First-principles data

1. Mg₄ZrN₄ (P1̄, triclinic): r²SCAN density 3.53 g/cm³, energy above competing phases 115 meV/atom, cohesive energy 4.63 eV/atom
2. o-SiP: r2SCAN+rVV10 formation energy -0.17 eV/atom; vs lab value: formation enthalpy = -62 kJ/mol (298 K, relative to white phosphorus)
3. AlTi4N3 (P63/mmc): r²SCAN volume 11.2 Å³/atom; vs lab value: volume = 11.33 Å³/atom (diffraction)
4. ErMg₃Ni₈ (R3m, rhombohedral): r²SCAN bulk modulus 138 GPa
5. tetragonal CuCr₂O₄ (I4₁/amd, tetragonal): HSE largest atomic moment 2.43 μB, magnetisation 0.00 T, lead of parallel spins over the best other order -10.7 meV per magnetic atom; vs lab value: ordered moment = 2.61 μB (for Cr, the total of its ferrimagnetic and antiferromagnetic components, at 2 K, by neutron diffraction, on a powder), saturation moment per atom = 0.071 μB (tetragonally distorted normal spinel, approximate value)
6. K2LiAlH6 (R-3m): r²SCAN bulk modulus 28 GPa
7. KLi₂BO₃ (Pnma, orthorhombic): r²SCAN bulk modulus 52 GPa
8. MnCoGa (P3m1, trigonal): r²SCAN (remark: the magnetic order is undecided) net magnetic moment 0.35 μB/atom
9. TiSn₂O₆ (Pbcn, orthorhombic), treated as non-magnetic: r²SCAN bulk modulus 210 GPa
10. ZnMo₂O₄ (Fd3̄m, cubic): r2SCAN+U shear modulus 42 GPa, Young's modulus 116 GPa
11. NaAsTe2 (C2): r2SCAN+rVV10 mass that the first step gives off as Te 54.2 %
12. Cs₃SiF₇ (P4/mbm, tetragonal): r²SCAN shear modulus 12 GPa, Young's modulus 31 GPa